MACE-MPA-0 (machine-learned potential) run on VNbO4 in P-4m2, no. 115 finished: average volume per atom = 10.3 Å^3/atom
SevenNet-l3i5 (machine-learned potential) run on fluorite-type cobalt disilicide in Fm-3m, no. 225 finished: average volume per atom = 12.9 Å^3/atom [lab value: volume = 12.87 Å³/atom (diffraction)]
r2SCAN run on Mn3Co6In2Sb in P-3m1, no. 164 finished: magnetic moment per atom = 1.36 μB/atom
PBE run on cubic strontium zirconate in Pm-3m, no. 221, at 5 GPa finished: average volume per atom = 14.1 Å^3/atom [lab value: SrZrO3 (Pnma) at ambient pressure: volume = 13.79 Å³/atom (diffraction)]
PBE run on YAlN2 in R-3m, no. 166 finished: calculated E_g = 0.72 eV
PET-OMAD-S (machine-learned potential) run on PbGe2C in P-6m2 finished: formation energy per atom = 0.66 eV atom⁻¹
HSE06@PBE run on Mg2PBr in P3m1, no. 156, -2.4% biaxial strain in the (0001) plane finished: calculated E_g = 2.44 eV
GW (G₀W₀@PBE) run on PbAl2HfO6 in P4/mmm, no. 123 finished: calculated E_g = 3.34 eV
MACE-MPA-0 (machine-learned potential) run on Cd4MnTe5 in Imm2 (remark: without LO-TO splitting) finished: highest optical phonon frequency at Γ = 171 1/cm
GW (G₀W₀@PBE) run on magnesium oxide (MgO) in P4_2/mnm, no. 136 finished: calculated E_g = 5.88 eV [lab value: MgO (Fm-3m): band gap = 7.7 eV (direct, optical)]
PBEsol run on BaPO3 in P2_1/c, no. 14, +3% uniaxial strain along [100], other dimensions held finished: electron effective mass m* = 1.23 m_0
PBEsol run on HfTi5Si6 in Pmmm, no. 47, at 5 GPa finished: D(E) averaged from about 0.4 eV below to about 0.4 eV above E_F = 0.557 states/eV per atom
r2SCAN run on MnFePtNi9 in P4mm, no. 99 finished: D(E) averaged from about 0.4 eV below to about 0.4 eV above E_F = 0.826 states/eV per atom, spin polarization near the Fermi level = -60.21 %, highest spin moment of any atom = 3.695 μ_B
r2SCAN run on PbGa2H2 in P-3m1, no. 164 finished: D(E) averaged from about 0.2 eV below to about 0.2 eV above E_F = 0.145 states/eV per atom
PET-OMAD-S+D3(BJ) (machine-learned potential) run on ordered InSe0.75S0.25 in P-6m2, no. 187 finished: average volume per atom = 26.6 Å^3/atom
PET-OMAD-S (machine-learned potential) run on SnZnTe2 in I4/mcm, no. 140 finished: average volume per atom = 25.7 Å^3/atom